Simulation summary

Task: estimate the r2SCAN result for Zn₂Be₃Te₅ [C2].
Answer: cell volume per atom 24.9 Å³/atom

Q: What does r2SCAN give for Dy₂ScSi₂ [P4/mbm]?
A: The cell volume per atom is 22.1 Å³/atom.

Q: What does r2SCAN give for La₅NiBi₃ [P6̄2m]?
A: The cell volume per atom is 31.3 Å³/atom.

Task: estimate the HSE06 result for Sr₃SnTe₄ [R3̄m].
Answer: cell volume per atom 36.4 Å³/atom

Task: estimate the r2SCAN+U result for 2H-barium nickelate.
Answer: cell volume per atom 13.2 Å³/atom
In experiments on it, the volume is 13.20 Å³/atom (diffraction).

Q: What does r2SCANh give for Li₁₂Ge₂S₅ [R3̄m]?
A: The cell volume per atom is 15.9 Å³/atom.

Q: What does HSE06 give for N-niobium pentoxide?
A: The cell volume per atom is 14.0 Å³/atom.
In the lab, Nb2O5 (C2/c) shows a volume of 11.91 Å³/atom (diffraction).

Task: estimate the r2SCAN result for Fe7Rh6 [R-3].
Answer: cell volume per atom 13.3 Å³/atom

Q: What does r2SCAN give for BaLaY₂Pt₄ [Pmmn]?
A: The cell volume per atom is 24.8 Å³/atom.

Q: What does r2SCAN give for Sr₁₂GdBi₁₀Cu₁₂ScS₃₆ [Pm]?
A: The cell volume per atom is 22.5 Å³/atom.

Q: What does r2SCAN+rVV10 give for Pt₂CuAl [I4/mmm]?
A: The cell volume per atom is 13.6 Å³/atom.

Q: What does r2SCAN give for stannite Cu₂HgSnTe₄?
A: The cell volume per atom is 30.3 Å³/atom.

Q: What does r2SCAN give for GdBiV5O14(PO4) [P1]?
A: The cell volume per atom is 14.3 Å³/atom.

Task: estimate the r2SCAN result for Ni₂In₂O₇ [Imma].
Answer: cell volume per atom 10.0 Å³/atom

Q: What does r2SCAN give for LiGeTaO₅ [P2₁/c]?
A: The cell volume per atom is 12.6 Å³/atom.
As measured, LiGeTaO5 (P21/c) has a volume of 12.50 Å³/atom (173 K, diffraction).

Task: estimate the r2SCAN+rVV10 result for AgMo₇Te₃Se₁₁ [R3].
Answer: cell volume per atom 23.4 Å³/atom

Task: estimate the r2SCAN+rVV10 result for In₂TeSe₅ [R3m].
Answer: cell volume per atom 27.5 Å³/atom

Task: estimate the r2SCAN+rVV10 result for Sn2AsTe [P2/m].
Answer: cell volume per atom 28.7 Å³/atom

Q: What does r2SCAN+rVV10 give for Zn₃AsTe₂ [P6₃mc]?
A: The cell volume per atom is 25.8 Å³/atom.

Q: What does r2SCAN give for Tc2Ru12Rh2Si16H [I4mm] (no spin)?
A: The cell volume per atom is 12.2 Å³/atom.

Task: estimate the r2SCAN result for CsHf₂Zr₃N₆ [P3̄m1].
Answer: cell volume per atom 13.6 Å³/atom

Q: What does r2SCAN give for Mg₆Zr₂₁C₂₆ [Fm3̄m]?
A: The cell volume per atom is 13.2 Å³/atom.

Task: estimate the r2SCAN result for Cu₃Mg₅TaN₆ [C2].
Answer: cell volume per atom 15.7 Å³/atom

Q: What does r2SCANh give for KBa₁₅Sr₇GdAs₁₆ [P1]?
A: The cell volume per atom is 40.9 Å³/atom.